First-principles data

Calculations on L12 VRh3 (ε = +1.5% along [111], all other strain components zero) with HSE06 (remark: without LO-TO splitting) yield a maximum zone-center phonon frequency (no LO-TO splitting) of 250 cm⁻¹. Calculations on Hg2CuTi-type Ti2CoSi (constrained to the Ti2CoGa lattice) with HSEsol (remark: doubtful) yield a highest spin moment of any atom of 1.727 μ_B. Calculations on FeAgO4 (No. 82) with PBEsol (remark: doubtful) yield a lattice constant c of 4.531 Å and an average distance from the Fe site to its 4 nearest neighbors of 1.640 Å. Calculations on WP2 (No. 36) ((100) biaxial strain, ε = +1%) with HSE06 yield a calculated energy gap of 0.00 eV. Experiment gives unstrained WP2 (Cmc21) a band gap of 0 eV (a metal, no gap). With HLE17, we obtain for BaCa2Bi2 (No. 164) a mh* (harmonic average over directions) of 0.548 m₀. With HSE06, we obtain for Mg3ZnSi2O8 (No. 8) a volume of 8.7 Å3/atom. With mBEEF, we obtain for Sr3Ca2Bi2O2 (No. 115) an electron band mass of 0.21 m₀. With AM05, we obtain for Mn4Pd3Pt (No. 123) (remark: not the ground state) a total magnetic moment per atom of 2.23 μ_B/atom. With r2SCAN, we obtain for RbK2LaBr6 (No. 146) (+1% biaxial strain in (0001), no Poisson relaxation) a mean nearest-neighbor separation of 3.076 Å, a distance from rubidium to the closest atom in its first coordination shell of 3.387 Å and a longest Rb–neighbour distance in the first coordination sphere of 3.527 Å. Calculations on InGa2N2As (Imm2) with HSE06 (remark: without LO-TO splitting) yield a maximum zone-center phonon frequency (no LO-TO splitting) of 557 cm⁻¹. With MACE-MPA-0+D3(BJ) (machine-learned potential), we obtain for ScAuSe2 (P-3m1) a min. optical phonon freq. at Γ (imag. as negative) of -51.98 cm⁻¹. With rSCAN, we obtain for GeSi3 (No. 115) ((001) biaxial strain, ε = -0.75%) a calculated energy gap of 0.46 eV. With PET-MAD-S 1.6 (machine-learned potential), we obtain for ScGaF6 (No. 148) a compression modulus of 23 GPa. Calculations on gamma-TiAl (No. 123) (uniaxial [001] strain of -3%) with EAM (force field) yield an elastic strain energy of 5.624 meV per atom and a uniaxial tensile stress (negative in compression) of -3.371 GPa. With r2SCAN, we obtain for BaNiGe (P4/nmm) a calculated density of 5.282 g cm⁻³, a mean nearest-neighbor separation of 2.691 Å, a lattice parameter a of 4.132 Å, a lattice constant c of 9.895 Å and an average distance from the Ba site to its 10 nearest neighbors of 3.543 Å. With r2SCAN, we obtain for Ag3Co4Si4 (I-43m) a volume of 14.5 Å3/atom.